{"formula": "the gas-phase ion-pair formation e⁻ + GeH3(OH) → GeH2(OH)⁺ + H⁻ + e⁻", "xc": "PBE0-D3(BJ)//ωB97X-D3(BJ)", "remark": "not checked against measurements", "thermodynamic threshold (T = 0 K) [eV]": 10.35}
{"formula": "CCHCHCHO* + O* -> CCHCCHO* + OH* on Mo (321)", "xc": "RPBE//rev-vdW-DF2", "remark": "not checked against measurements", "reaction energy relative to isolated adsorbed species, without coadsorbate interactions [eV]": -0.08}
{"formula": "CF3C(O)2CHC(O)CFO adsorbed on Cu(111)", "xc": "r2SCAN+rVV10//rev-vdW-DF2", "remark": "the same calculation in rev-vdW-DF2 missed its lab check", "formation energy with H2O(g), CH4(g), HF(g) and H2(g) as reference species [eV]": 10.07}
{"formula": "Zn/Ti co-substituted wurtzite GaN with cation-site fractions of 8.33% Zn and 8.33% Ti", "case": "(0001) film, biaxial strain ε = +2%, one Ga40Zn4Ti4N48 quasirandom cell, no domain walls", "xc": "r2SCAN+rVV10", "remark": "not checked against measurements", "stiffness coefficient C11 [GPa]": 308, "stiffness coefficient C12 [GPa]": 112, "stiffness coefficient C13 [GPa]": 98, "stiffness coefficient C33 [GPa]": 315, "stiffness coefficient C44 [GPa]": 91}
{"formula": "bare Pt(111) slab", "case": "reaction Si(nPr)(OMe)3 → Si(nPr)(OMe)2* + OMe* (Si(nPr)(OMe)3 = trimethoxy(propyl)silane), 1.07 nm² supercell, gas pressure 10 Pa", "xc": "transition-state theory on optB88-vdW//r2SCAN+rVV10", "remark": "r2SCAN+rVV10 missed its lab check on sticking probabilities; its electronic state is in doubt; the product can fall back, so it assumes a further step that takes 1 s", "log10 of the net rate per site in s⁻¹ at 150 °C, ignoring competing reactions": -10.7, "log10 of the net rate per site in s⁻¹ at 250 °C, ignoring competing reactions": -11.8, "log10 of the net rate per site in s⁻¹ at 350 °C, ignoring competing reactions": -12.5, "log10 of the net rate per site in s⁻¹ at 450 °C, ignoring competing reactions": -13.0}
{"formula": "gas-phase reaction Cu(nacnac)(N2) → Cu(nacnac) + N2", "case": "nacnac: N,N'-dimethyl-2,4-pentanediiminato", "xc": "a collision-limit estimate on CCSD(T)//PBE0-D3(BJ)", "remark": "not checked against measurements; at the collision or kT/h limit", "log10 of an upper bound on the high-pressure rate constant in s⁻¹ at 400 °C": 13.1}
{"formula": "amorphous InGaZnO4 generated with a cooling rate of 3 K/ps", "case": "Zn atom (bonded to 3 O; to 4 O without the defect; 2.54 Å from the defect) at interstitial H (charge -1; as a hydroxyl; nearest metals Zn at 2.5 Å, Zn at 2.6 Å, Ga at 2.7 Å, Zn at 2.8 Å and Ga at 3.2 Å)", "xc": "DFT-r2SCAN", "remark": "such values missed their lab check; a learned potential made the glass; metals trap two of the electrons, and in HSE06 such forms are almost never as stable as charge +1; includes a lasting rearrangement of the glass", "⁶⁷Zn C_Q [MHz]": 15.0, "η_Q": 0.87}
{"formula": "single gas-phase pair of neutral Na and Ag atoms", "case": "lowest state identified, atoms colliding head-on, vs. initial relative kinetic energy", "xc": "scalar-relativistic LDA", "remark": "not checked against measurements", "apsis of the collision at 1000 eV [Å]": 0.501, "apsis of the collision at 3000 eV [Å]": 0.3317}
{"formula": "t-Hf0.5Zr0.5O2 (space group P42/nmc) co-doped with 6.25% La and 6.25% Ga on cation sites plus 3.12% compensating V_O per O site", "case": "zero pressure, one Hf14Zr14La2Ga2O62 SQS", "xc": "DFT-HSE06", "remark": "not checked against measurements; the tetragonal cell is distorted, and is tetragonal only on average; the cell is held, and may deform if free", "mean high-frequency relative permittivity": 4.47}
{"formula": "single Mo impurity in porous organosilicate glass (SiCOH) with methyl groups numbering two-thirds of the Si atoms", "case": "total charge +1, sample mean over the set of cells", "xc": "DD-PBE0 on r2SCAN geometries", "remark": "not checked against measurements; the glass is a bond-switching model; an electronic state is unsure; a saddle is unconfirmed; a lower path may be missing", "activation barrier for moving 10 Å from the ground-state site [eV]": 2.21}
{"formula": "reaction C2* → 2 C* on Al/Sc-terminated Al3Sc(111) precovered with 13.8 Al per nm²", "case": "A = 1.16 nm²", "xc": "rev-vdW-DF2", "remark": "not checked against measurements", "reaction energy relative to isolated adsorbed species, without coadsorbate interactions [eV]": -0.96}
{"formula": "Br5Nb", "sg": "Pnma, No. 62", "observed": "Br5Nb (P-1): volume 30.28 Å³/atom (215 K, diffraction)", "xc": "rev-vdW-DF2", "volume per atom [Å3/atom]": 31}
{"formula": "GeH(GeH3)(SiH3)-GeH3/HF2⁻ etch reaction (SiGe cluster model, Ge-Ge bond breaking, aqueous)", "case": "explicit solvation by 3 extra waters, 1 molar etchant, direct channel, not via an adduct", "xc": "LC-ωPBE-D3(BJ)/SMD//B3LYP-D4", "remark": "this method missed its lab check", "Gibbs energy change ΔG for forming the prereaction complex from the separated reactants at 25 °C [kJ mol⁻¹]": 30.0, "Gibbs energy of the transition state relative to the separated reactants (Ge-F forms, Ge-Ge breaks and H transfer, 25 °C) [kJ/mol]": 166.7, "free energy of the product complex with respect to the isolated reactants at 25 °C [kJ mol⁻¹]": 51.8}
{"formula": "N migration at Ru(10-10) (toward the bulk)", "case": "1.4 N atoms/nm², from the lowest-energy site within 2.15 Å below the surface to the lowest-energy site at a depth of 2.15–4.3 Å", "xc": "r2SCAN+rVV10 on rescaled rev-vdW-DF2 geometries", "overall energy barrier without zero-point correction [eV]": 2.32}
{"formula": "aqueous-phase reaction between H2O and Si(OH)(NHSiH3)3 forming SiH3(NH2) and Si(OH)2(NHSiH3)2", "case": "1 M in pure H2O, no dissociation, no explicit solvent waters", "xc": "DLPNO-CCSD(T)/CBS//B3LYP-D4 plus ωB97M-V/SMD solvation", "remark": "checked against only a few measurements", "Δ_rG(25 °C) [kJ mol⁻¹]": -36.4}
{"formula": "gaseous Ni(acac)2", "case": "name: bis(acetylacetonato)nickel", "xc": "PBE0-D3(BJ)//ωB97X-D3(BJ)", "remark": "not checked against measurements", "vertical detachment energy (VDE) of the anion [eV]": 1.35}
{"formula": "HfZrO4", "sg": "P21", "case": "C on Hf's site, an ordered alloy", "xc": "r2SCAN with HSE06 band edges", "remark": "an unsure finite-size correction; a charge may not be stable; the host's gap may be too narrow", "(−3/−4) defect level above the top of the valence band [eV]": 4.81, "(−3/−4) defect level below the bottom of the conduction band [eV]": 0.90}
{"formula": "Pca2₁ Hf0.5Zr0.5O2 with 3.12% Ba on cation sites, compensated by vacancies on 1.56% of O sites", "case": "(001)-oriented film at +3% biaxial strain, single Zr16Hf15BaO63 special quasirandom structure", "xc": "r2SCAN+rVV10", "average dynamical charge of Ba, Born (transverse) [e]": 2.82, "average dynamical charge of Hf, Born (transverse) [e]": 5.24, "average dynamical charge of Zr, Born (transverse) [e]": 5.30, "average dynamical charge of O, Born (transverse) [e]": -2.64}
{"formula": "non-crystalline In-Ga oxide of metal composition In:Ga = 1:1", "case": "O atom (bonded to 2 In and 2 Ga at 1.90 to 2.15 Å), quenched, defect-free, sample ID 2", "xc": "HSE06 on r2SCAN geometries", "remark": "such values missed their lab check; a learned potential made the glass", "nuclear quadrupole coupling constant C_Q of ¹⁷O [MHz]": 1.75}
{"formula": "an adatom of Au on free-standing monolayer PdSe2 (pentagonal)", "xc": "r2SCAN+rVV10 + spin-orbit coupling", "remark": "such values missed their lab check", "(+1/0) defect level above the top of the valence band [eV]": -0.22, "(+1/0) defect level below the bottom of the conduction band [eV]": 1.83, "(+1/0) transition level referenced to vacuum [eV]": -5.83, "(0/−1) defect level above the top of the valence band [eV]": 1.05, "(0/−1) defect level below the bottom of the conduction band [eV]": 0.55, "(0/-1) transition level referenced to vacuum [eV]": -4.55}
{"formula": "Ga2O3 (amorphous)", "case": "Ga atom (bonded to 4 O at 1.83 to 1.89 Å) (the higher in coupling of 2 such), quenched, defect-free, sample ID 3", "xc": "HSE06 on r2SCAN geometries", "remark": "such values missed their lab check; a learned potential made the glass", "⁷¹Ga quadrupolar coupling constant C_Q [MHz]": -12.4}
{"formula": "monoclinic (P21/c) ZrO2 with Ca on 3.12% of the cation sites and compensating vacancies on 1.56% of the O sites", "case": "clamped to the polar phase's (111) plane at +3% biaxial strain, in its own lowest orientation, one quasi-random Zr31CaO63 cell", "xc": "r2SCAN+rVV10", "crystal density [g/cm³]": 5.819, "effective phonon frequency of the polar modes [cm-1]": 333}
{"formula": "Si(OH)3–CH3 + OH⁻(aq) (Si–C cleavage, low-k SiCOH cluster model)", "case": "extra explicit waters: 3, etchant: 1 M, mechanism: associative", "xc": "DLPNO-CCSD(T)/CBS//B3LYP-D4 plus ωB97M-V/SMD solvation", "remark": "this method missed its lab check", "free energy of activation ΔG_act (25 °C, max. rise from reactants or any prior minimum) [kJ mol⁻¹]": 124.9, "decadic logarithm of the Eyring–Polanyi rate per bond in s⁻¹ at 25 °C with etchant at 1 mol dm⁻³": -9.1}
{"formula": "thiophene adsorbed on amorphous HfO2 with 6.7 OH per nm²", "case": "molecular adsorbate, areal density 0.84 nm⁻²", "xc": "r2SCAN+rVV10", "remark": "not checked against measurements; one small patch, and a learned potential made the glass", "energy of adsorption, negative when adsorption is favorable [eV]": -0.78}